PBEsol gives LiNbS3 [R-3c] (at 16 GPa) an average DOS within approximately ±0.2 eV of the Fermi level of 0.108 states/eV per atom. PBEsol predicts that CuSbS2O8 [Pm] (-2.4% biaxial strain in the (001) plane) has an average volume per atom of 12.4 Å3/atom. PBE gives Li8PbO6 [R-3] (remark: doubtful: it includes the strain energy of another functional's geometry) a ΔEf of -1.67 eV/atom. r²SCANh gives ScGe2SbTe5 [P3m1] (+3% shear strain between [1-100] and [0001]) a computed direct band gap of 0.753 eV. PBEsol predicts that TiSiO4 [P2/c] has a smallest first-neighbour distance of oxygen of 1.784 Å and a distance from oxygen to the furthest atom in its first coordination sphere of 1.936 Å. LDA predicts that a freestanding sheet of MoO3 (isotropic in-plane strain of +3%) has an E_vac − E_CBM of 6.90 eV. In experiments on unstrained Cu (Fm-3m), the volume is 11.81 Å³/atom (diffraction). PW91 predicts that Cu (under uniaxial strain of +3% in the [111] direction) has an average volume per atom of 12.0 Å3/atom. PET-OMat-S (machine-learned potential) gives GaB2As3 [Imm2] (under biaxial strain of +1% in the (001) plane) an E(ε) − E(0) of 2.017 meV atom⁻¹ and a mean in-plane stress (negative in compression) of 1.869 GPa. PBE0@PBE predicts that In2AlGaSe6 [P1] (lattice fixed to that of In2AlGaS6) has a computed direct band gap of 2.212 eV. mBJ predicts that PbSrTi2O6 [P4/mmm] (lattice fixed to that of PbCaTi2O6) (remark: doubtful) has a me* of 0.82 m_e. SevenNet-0 (machine-learned potential) gives Hf2InC MAX phase (+2.4% strain along the [1-100] axis, no transverse cell relaxation) an E(ε) − E(0) of 6.310 meV atom⁻¹ and a stress along the uniaxial loading direction (positive for tension) of 4.612 GPa. WC predicts that a freestanding sheet of ordered Hf0.5Zr0.5S2 (isotropic in-plane strain of +3%) (remark: doubtful) has a me* of 0.62 m_e. Measurements on unstrained CdTeMoO6 (P-421m) find a volume of 14.07 Å³/atom (293 K, diffraction). PBE+D3(BJ) gives CdTeMoO6 [P-421m] (under biaxial strain of +1.2% in the (001) plane) an average volume per atom of 14.4 Å3/atom. PBE predicts that CaFCl [P63/mmc] (under biaxial strain of +1% in the (11-20) plane) has a lattice constant a of 3.946 Å, a lattice parameter c of 8.498 Å, a ρ_calc of 2.768 g/cm³, a mean NN distance of 2.536 Å, a smallest first-neighbour distance of chlorine of 3.081 Å and a distance from chlorine to the furthest atom in its first coordination sphere of 3.159 Å. PBEsol predicts that InAl2 [I4/mmm] (at a pressure of 8 GPa) has an average volume per atom of 17.5 Å3/atom. PBE gives FeNi2Pt [Pmmm] (remark: doubtful: it includes the strain energy of another functional's geometry) a ΔEf of -0.08 eV/atom.